First-principles data

Compound  Space group  System  experiment  Method  Remark  Result
TlNbS2  No. 194  -  -  DFT (r2SCAN)  -  spectral width of the transparent region above the lowest plasmon frequency 0.00 eV; energy width of the hyperbolic regime 0.36 eV; C* value in CIELAB colour space 15; L* value 60; CIELAB a* 4; CIELAB yellow-blue coordinate b* -14
YInAl2  No. 123  -  -  DFT-PBEsol  -  electrical resistivity of a square nanowire 8 nm wide at 300 K 24.3 uOhm cm
InBr  Fm-3m  -  InBr (Cmcm): smallest direct gap 2.33 eV (2 K, polarised reflection)  hybrid DFT (HSE06)  -  calculated Eg (direct) 1.59 eV
Cs2PO3  No. 12  -  -  DFT (r2SCAN)  -  calculated Eg (direct) 4.42 eV
NbAs2  No. 12  -  -  DFT (r2SCAN)  -  ΔEf -0.61 eV atom⁻¹
ScOCl  Pmmn  -  -  r2SCAN+D4  -  conduction-band density of states effective mass 4.25 mₑ; minimum CB to CB+1 separation ΔE_min around the CBM 0.08 eV; lightest principal electron mass 0.86 mₑ; splitting between the lowest and next conduction bands at the conduction band minimum 0.14 eV; valence-band DOS effective mass 4.14 mₑ; minimum energy spacing between the highest and second-highest valence bands near the band edge 0.00 eV
La3Ti2N6  No. 139  -  -  DFT (r2SCAN)  -  minimum over directions of the r2SCAN phonon-limited resistivity ρ at 300 K 41.15 uOhm cm; resistivity anisotropy ρ_max/ρ_min (r2SCAN) 326.09; ρph(77 K) from Ziman's formula with r2SCAN 6.16 uOhm cm; temperature coefficient of resistivity (TCR) due to electron-phonon scattering at 300 K, calculated with r2SCAN 0.43 % per K; electron transport lifetime τtr at 300 K (Drude model, r2SCAN) 14.9 fs; r2SCAN plasma frequency 2.31 eV
Mo2MnRh3  P4/mmm  -  -  DFT (r2SCAN)  -  ΔEf -0.26 eV atom⁻¹
NaGeNSe  Pca21  -  -  hybrid DFT (HSE06)  -  calculated Eg (direct) 2.35 eV
SrCdSi  No. 129  -  -  rev-vdW-DF2  -  calculated electronic band gap 0.00 eV
zinc-blende LiCl  -  -  LiCl (Fm-3m): volume 17.00 Å³/atom (diffraction)  r2SCAN+rVV10  -  cell volume per atom 20.1 Å3/atom
Co3SiP5  Pmn21  -  -  DFT (r2SCAN)  the magnetic order is undecided  maximum local magnetic moment 0.50 Bohr magnetons; magnetization 0.00 T; spin polarization ratio at the Fermi energy (absolute value) 0.0 %; energy gain of the FM state over the most stable alternative spin configuration -3 meV per magnetic atom
LiBa2CuAs2  No. 51  -  -  DFT (r2SCAN)  -  calculated electronic band gap 0.53 eV
MoSe2  No. 194  -  -  perturbation theory (r2SCAN)  -  high-frequency dielectric constant ε∞ used in the AMSET calculation 12.9
Rb2PdO2  No. 139  -  -  DFT (r2SCAN)  -  ΔEf -1.00 eV atom⁻¹
RbAuTe  No. 63  temperature: 600, doping: 20  -  a relaxation time of 10 fs in r2SCAN with spin-orbit coupling  -  maximum n-type power factor at 600 K (τ = 10 fs) 15.2 μW/(cm K²); (S²σ)_max for hole doping (CRTA, τ = 10 fs, T = 600 K) 25.0 μW/(cm K²)